Computed values

formula & space group & case & functional & remark & result & expt. \\
\hline
delta1-molybdenum mononitride & - & - & PBEsol & - & volume 10 Å³ per atom & MoN (P63mc): volume = 10.01 Å³/atom (diffraction) \\
AgAl$_{3}$ & P4/mmm, #123 & -2% (001) biaxial strain & PBE & without LO-TO splitting & top optical phonon 301 cm⁻¹ & - \\
Sn & P63/mmc & - & GFN1-xTB (tight binding) & - & volume 34 Å³ per atom & Sn (I41/amd): volume = 27.05 Å³/atom (diffraction) \\
Pb4Si3C & P3m1 & - & SevenNet-l3i5 (machine-learned potential) & - & energy of formation 0.8 eV per atom & - \\
WTeMo$_{2}$O$_{12}$ & P4, #75 & -0.75% (100) biaxial strain & PBEsol & - & energy relative to the unstrained cell 1.444 meV/atom; mean in-plane stress, positive in tension -2.332 GPa & - \\
MnFeCo$_{2}$ & Imm2, #44 & +1.2% (001) biaxial strain & PET-OMat-S (machine-learned potential) & - & energy relative to the unstrained cell 3.331 meV/atom; mean in-plane stress, positive in tension 3.717 GPa & - \\
Hf2TiS6 & P-3m1 & - & r2SCAN & - & calculated band gap 0.5 eV & - \\
In$_{4}$Ga$_{4}$SSe$_{7}$ & P3m1, #156 & - & PET-OMAD-S+D3(BJ) (machine-learned potential) & - & energy of formation -0.5 eV per atom & - \\
Li$_{6}$In$_{5}$Al & P3m1, #156 & - & LDA & doubtful: it includes the strain energy of another functional's geometry & energy of formation -0.3 eV per atom & - \\
RbYTiO$_{4}$ & I4mm, #107 & at the lattice parameters of RbLaTiO$_{4}$ & PBE & - & calculated band gap 2.1 eV & - \\
wurtzite MgTe & P63mc & - & PBE & - & lattice constant a 4.608 Å; lattice constant c 7.501 Å; density 3.658 g/cm³; mean distance to the nearest neighbour 2.817 Å; shortest distance from Te to its first shell of neighbours 2.817 Å; longest distance from Te to its first shell of neighbours 2.823 Å & a = 4.54, c = 7.395 Å, density = 3.85 g/cm³ (wurtzite) \\
Ag$_{4}$MnVO$_{6}$ & C2/c, #15 & - & r2SCAN & - & net moment 0.3 μB per atom & - \\
L10 NiFe & P4/mmm & started as P4/mmm & PBE & doubtful: it includes the strain energy of another functional's geometry & energy of formation -0.1 eV per atom & - \\
Ca$_{3}$Cd & Fm$\bar{3}$m, #225 & - & PET-OMat-S (machine-learned potential) & - & lowest optical phonon at the zone centre (negative if imaginary) 55.16 cm⁻¹ & - \\
manganese monoselenide (MnSe) & I$\bar{4}$m2, #119 & -1.2% (110) biaxial strain & WC & - & largest spin moment on one atom 3.894 μB; energy relative to the unstrained cell 0.878 meV/atom; mean in-plane stress, positive in tension -0.411 GPa & - \\
NaGeNO & Pca2$_{1}$, #29 & +1.5% [001]/[010] shear strain & PET-MAD-S 1.6 (machine-learned potential) & - & energy relative to the unstrained cell 0.395 meV/atom; shear stress 0.649 GPa & - \\
BaNiS$_{2}$ & P4/nmm, #129 & -2% axial strain in the [110] direction & vdW-DF2 & doubtful & density of states within about 0.2 eV of the Fermi level 0.611 states/eV per atom & - \\
SrMn2O4 & C2/c & +1.5% uniaxial strain along [100], other dimensions held & PBE & - & mean distance to the nearest neighbour 1.987 Å; shortest distance from Mn to its first shell of neighbours 1.889 Å; longest distance from Mn to its first shell of neighbours 1.905 Å & - \\
RbLaAsCl & R3m, #160 & +0.5% (0001) biaxial strain & HSE06@PBE & - & calculated band gap 2.6 eV & - \\
Nb3B4 & Immm & -2% biaxial strain in the (001) plane & r2SCAN & - & density of states within about 0.2 eV of the Fermi level 0.275 states/eV per atom & - \\
HfAlC$_{2}$ & P4/mmm, #123 & - & PET-OMat-S (machine-learned potential) & - & bulk modulus 199 GPa & - \\
defect chalcopyrite cadmium indium telluride & - & +1.6% axial strain in the [001] direction & r2SCAN & without LO-TO splitting & top optical phonon 172 cm⁻¹ & unstrained CdIn2Te4 (I-42m): highest zone-centre phonon = 169 cm⁻¹ (infrared reflectivity) \\
Hf$_{3}$MoN$_{4}$ & Imm2, #44 & - & TPSS & doubtful: it includes the strain energy of another functional's geometry & energy of formation -1.4 eV per atom & - \\
calcite-type AlBO3 & R-3c & - & PBE & - & mean electronic relative permittivity 3.181; long-wavelength refractive index (mean over directions) 1.784; birefringence (extraordinary less ordinary index) -0.082 & - \\